{"compound": "HfVO4", "space_group": "P21", "method": "PBEsol", "net spin moment [μ_B/atom]": 0.17}
{"compound": "ε-FeSi", "space_group": "P213", "system": "(001) surface, 6.6 Å film", "method": "r²SCAN", "net spin moment [μ_B/atom]": 0.90}
{"compound": "CoPd", "space_group": "P4/mmm", "method": "PW91", "net spin moment [μ_B/atom]": 1.14, "measured": "CoPd (Fm-3m): saturation moment per atom 1.16 μB (extrapolated to 0 K and infinite field, magnetic induction)"}
{"compound": "CoMnBe2", "space_group": "No. 225", "method": "PBEsol", "net spin moment [μ_B/atom]": 0.76}
{"compound": "Ag2PrSi2", "space_group": "No. 139", "method": "r²SCAN", "net spin moment [μ_B/atom]": 0.46}
{"compound": "VNbHf6N8", "space_group": "No. 10", "method": "PBEsol", "net spin moment [μ_B/atom]": 0.02}
{"compound": "CuCo (11-20) surface", "space_group": "No. 187", "system": "t_film = 8.6 Å", "method": "PBEsol", "net spin moment [μ_B/atom]": 0.82}
{"compound": "FeCl3", "space_group": "P312", "system": "sheet, 2 layers", "method": "PBEsol", "net spin moment [μ_B/atom]": 1.25}
{"compound": "Co (cobalt)", "space_group": "No. 227", "system": "(001) face, t_film = 5.9 Å", "method": "PBE", "net spin moment [μ_B/atom]": 1.75}
{"compound": "NiCoFe", "space_group": "No. 156", "method": "LDA", "net spin moment [μ_B/atom]": 1.50, "measured": "Fe0.333Co0.333Ni0.333 (alloy, Fm-3m): saturation moment per atom 1.702 μB (5 K, SQUID magnetometry)"}
{"compound": "TiVO4", "space_group": "I-4m2", "method": "HSE06", "net spin moment [μ_B/atom]": 0.17}
{"compound": "Cd2EuAs2", "space_group": "No. 164", "method": "PBEsol", "net spin moment [μ_B/atom]": 1.39, "measured": "saturation moment per atom 1.4 μB (trigonal layered, 4 K, magnetometry)"}
{"compound": "FeSe (ferrous selenide)", "space_group": "No. 194", "system": "(10-10) face, t_film = 12.9 Å", "method": "LDA", "net spin moment [μ_B/atom]": 0.91}
{"compound": "MnP (manganese phosphide)", "space_group": "No. 62", "system": "(100) face, t_film = 7.7 Å", "method": "PBE", "net spin moment [μ_B/atom]": 0.98}
{"compound": "VTaC2", "space_group": "No. 25", "method": "r²SCAN", "net spin moment [μ_B/atom]": 0.39}
{"compound": "MnFe6", "space_group": "C2/m", "system": "(100) surface, 8.7 Å film", "method": "PBEsol", "net spin moment [μ_B/atom]": 2.20}
{"compound": "Ni9Fe2Mn", "space_group": "No. 164", "method": "PBEsol", "net spin moment [μ_B/atom]": 1.20}
{"compound": "MnLi6Cl8", "space_group": "No. 225", "method": "PBE", "net spin moment [μ_B/atom]": 0.33}
{"compound": "MnNbGe (10-10) surface", "space_group": "No. 189", "system": "t_film = 5.5 Å", "method": "LDA", "net spin moment [μ_B/atom]": 0.41}
{"compound": "PdCo2Fe3", "space_group": "No. 123", "method": "PBE", "net spin moment [μ_B/atom]": 2.02}
{"compound": "Ni2CoFe2Mn", "space_group": "No. 10", "method": "PBE", "net spin moment [μ_B/atom]": 1.96}
{"compound": "CoFeO4", "space_group": "No. 10", "method": "LDA", "net spin moment [μ_B/atom]": 0.49}
{"compound": "B2 FeCo (110) surface", "system": "t_film = 10.0 Å", "method": "WC", "net spin moment [μ_B/atom]": 2.26}
{"compound": "Fe2CoNi", "space_group": "P4/mmm", "system": "(110) surface, 6.1 Å film", "method": "PBEsol", "net spin moment [μ_B/atom]": 2.03}
{"compound": "L12 FeNi3 (111) surface", "space_group": "No. 221", "system": "t_film = 8.1 Å", "method": "PW91", "net spin moment [μ_B/atom]": 1.17}
{"compound": "tetrataenite (NiFe)", "system": "(110) face, t_film = 7.0 Å", "method": "PW91", "net spin moment [μ_B/atom]": 1.68}
{"compound": "Fe", "system": "(001) film, about 9 Å thick, with Co for the outermost Fe", "method": "PBE", "net spin moment [μ_B/atom]": 2.26}
{"compound": "Ni2Co2FeAl3", "space_group": "No. 107", "method": "PBE", "net spin moment [μ_B/atom]": 0.64}
{"compound": "NiPt2", "system": "(0001) film, ~13 Å slab cut parallel to {111} of the cubic parent structure, with Rh occupying the outermost Pt sites", "method": "LDA", "remark": "doubtful", "net spin moment [μ_B/atom]": 0.63}
{"compound": "L10 iron palladium", "method": "r²SCAN", "net spin moment [μ_B/atom]": 1.72, "measured": "Fe0.5Pd0.5 (alloy, Fm-3m): saturation moment per atom 1.586 μB"}
{"compound": "MgMnGe", "system": "(001) film, about 13 Å thick, with Al for the outermost Mg", "method": "PBEsol", "net spin moment [μ_B/atom]": 0.70}
{"compound": "Mo", "system": "(110) film, about 9 Å thick, with Fe for the outermost Mo", "method": "PBEsol", "net spin moment [μ_B/atom]": 1.27}